DFT results

KCd13 (Fm-3c, #226) by PBEsol → cell volume per atom 23.0 Å^3/atom; vs experiment: volume 23.39 Å³/atom (diffraction)
ZrNbSi2 (Pmc2_1, #26) by MACE-MPA-0 (machine-learned potential) → K0 169 GPa
Ge3SiO8 (C2/m, #12), [100], [010] shear strain component = +0.75% by PBEsol → average nearest-neighbour interatomic distance 1.825 Å, shortest center-to-vertex distance in the Ge coordination polyhedron 1.853 Å, longest Ge bond length in the first coordination shell 1.923 Å
GeSi5N8 (I-4, #82) by PET-MAD-S 1.6 (machine-learned potential) → cell volume per atom 9.8 Å^3/atom
Mg6AlSn (P-6m2, #187), under biaxial strain of +2.25% in the (11-20) plane by PBE → cell parameter a 6.348 Å, c-axis length 5.272 Å, mass density 2.684 g/cm³, average nearest-neighbour interatomic distance 3.067 Å, shortest center-to-vertex distance in the Mg coordination polyhedron 3.042 Å, longest Mg bond length in the first coordination shell 3.241 Å
Ga4PAs2Sb (Amm2) by PBEsol+D3(BJ) → computed energy gap 0.00 eV
La2YAl3O9 (Cmmm, #65), under biaxial strain of +1.6% in the (001) plane by MACE-MPA-0 (machine-learned potential) → energy relative to the unstrained structure 6.181 meV atom⁻¹, half-trace of the in-plane stress tensor (compression negative) 5.575 GPa
InAl2BN4 (P3m1) by PBE → electron effective mass m* 0.30 m0